* double perovskite barium nickel tungstate: LAK (remark: in its own antiferromagnetic order) magnetization M 0.00 μ_B/atom
* rocksalt calcium sulfide: PET-OMat (a learned potential that was trained on PBE), at its own relaxed structure and not DFT's cell volume per atom 23.3 Å³/atom [measured: volume = 23.03 Å³/atom (diffraction)]
* antifluorite sodium sulfide (Fm-3m, no. 225): RPBE elastic tensor component C33 50.1 GPa, elastic tensor component C44 16.1 GPa, elastic tensor component C66 16.1 GPa [measured: C44 = 21.3 GPa (antifluorite)]
* Pb5S2I6 (C2/m, no. 12): HSE06 calculated smallest direct band-gap energy Eg,dir 2.56 eV [measured: band gap = 1.73 eV (diffuse reflectance)]
* rhombohedral boron carbide: vdW-DF2 shear modulus of a randomly oriented polycrystal 187 GPa, Young's modulus of a randomly oriented polycrystal 434 GPa, polycrystalline Poisson's ratio ν 0.162, elastic tensor component C11 491 GPa, elastic tensor component C12 86.3 GPa, elastic tensor component C13 63.8 GPa [measured: shear modulus = 195.7 GPa (rhombohedral boron carbide, ceramic, 300 K, resonant ultrasound spectroscopy), Young's modulus = 450 GPa (rhombohedral, 293 K), Poisson's ratio = 0.207 (B4C type)]
* Ba2V2Te2O11 (P21/m, no. 11): r2SCAN crystal cohesive energy 5.24 eV atom⁻¹
* D022 vanadium trialuminide (I4/mmm, no. 139): r²SCAN+rVV10 cell volume per atom 14.4 Å³/atom
* VMoO5 (P4/n): revTPSS magnetization M 0.14 μ_B/atom
* tetragonal thallium monosulfide (I4/mcm, no. 140), at the r2SCAN+rVV10 geometry: G0W0 and the Wannier-Mott model, for the lowest exciton, which may be dark or indirect (remark: estimated for the indirect exciton, with the direct one at 1.79 eV, and with the binding by the Wannier–Mott model) calculated optical band gap energy 1.30 eV [measured: band gap = 0.9 eV]
* rhombohedral potassium iodate: BLYP E_f -0.88 eV atom⁻¹ [measured: KIO3 (P1): formation enthalpy = -508.4 kJ/mol, or -1.054 eV/atom (298 K)]
* Rb3Ta2AsS11 (Cc, no. 9): r2SCAN unit cell dimension a 14.646 angstrom, lattice parameter b 13.159 angstrom, c 9.747 angstrom, ∠(a, c) 98.63 degrees
* γ-copper(I) chloride: PBE ε_inf 5.27 [measured: electronic permittivity = 3.61 (γ, 298 K)]
* trirutile cobalt tantalate: PBE+U static dielectric constant 35.2 [measured: static permittivity = 29 (microwave dielectric measurement)]
* NaCl-type terbium nitride: PBE unit cell dimension a 4.947 angstrom [measured: a = 4.934 Å (NaCl type)]
* tetragonal silver gallium sulfide: vdW-DF-cx P-wave velocity 4.39 km s⁻¹, transverse sound velocity vt 1.88 km s⁻¹, Debye temperature 226 K [measured: Debye temperature = 255 K (T -> 0 K)]
* KCu3S2 (C2/m, no. 12): PBE+D3 E_f -0.47 eV atom⁻¹
* CsGdHgSe3 (Cmcm, no. 63): RPBE spin contribution to the Gd magnetic moment 6.89 μ_B
* zirconium tin carbide MAX phase (P63/mmc, no. 194): r²SCANh unit cell dimension a 3.359 angstrom, c 14.701 angstrom [measured: a = 3.358, c = 14.57 Å (211 MAX phase)]
* chalcopyrite copper gallium telluride: vdW-DF3-opt2 unit cell dimension a 6.048 angstrom, c 12.077 angstrom [measured: a = 6.013, c = 11.93 Å (chalcopyrite, 298 K)]
* perovskite lanthanum indate, geometry optimized with r2SCAN: PBEsol with ACBN0's U's calculated VBM–CBM gap 4.83 eV
* UO2 (Fm-3m): PBE E_f -3.25 eV atom⁻¹ [measured: formation enthalpy = -259 kcal/mol, or -3.74 eV/atom (298 K)]
* γ-copper(I) iodide: SCAN calculated smallest direct band-gap energy Eg,dir 1.55 eV [measured: band gap = 3.1 eV (zincblende)]
* gadolinium aluminate perovskite (Pnma, no. 62): HSE06 K0 202 GPa [measured: bulk modulus = 191 GPa (orthorhombic perovskite, single crystal, single-crystal XRD)]
* corundum-type rhodium(III) oxide: HSEsol unit cell dimension a 5.063 angstrom, c 13.716 angstrom [measured: a = 5.11, c = 13.82 Å (corundum type)]
* barium sulfate (Pnma, no. 62): SCAN unit cell dimension a 8.882 angstrom, lattice parameter b 5.445 angstrom, c 7.156 angstrom [measured: a = 8.884, b = 5.456, c = 7.157 Å (diffraction, on the paper's own axes)]
* Bi2Hg3S2Cl8 (C2/m, no. 12): HSE06+D3 calculated smallest direct band-gap energy Eg,dir 4.17 eV [measured: optical gap = 3.26 eV (at an unstated temperature, by optical measurement)]
* Ag2GeS3 (Cmc21, no. 36): HSE06 calculated smallest direct band-gap energy Eg,dir 1.86 eV [measured: smallest direct gap = 2.13 eV (powder, UV-vis diffuse reflectance)]
* zircon-type lutetium orthovanadate: r²SCAN+D3 (remark: without LO-TO splitting) ω_max(Γ) 929 cm-1 [measured: highest zone-centre phonon = 899 cm⁻¹ (Raman)]
* Mn5Si3-type Zr5Si3 (P63/mcm): r²SCAN+rVV10 cell volume per atom 19.2 Å³/atom [measured: volume = 18.71 Å³/atom (diffraction)]
* delafossite LaCuO2: B3LYP (remark: the highest polar mode's) νTO(Γ) 588 cm-1
* BaV2O5(SeO3) (Pnma): HSE06 E_f -2.19 eV atom⁻¹
* rock-salt KBr (Fm-3m), on the r2SCAN+rVV10 structure: LC-ωPBE calculated smallest direct band-gap energy Eg,dir 10.81 eV [measured: band gap = 7.6 eV]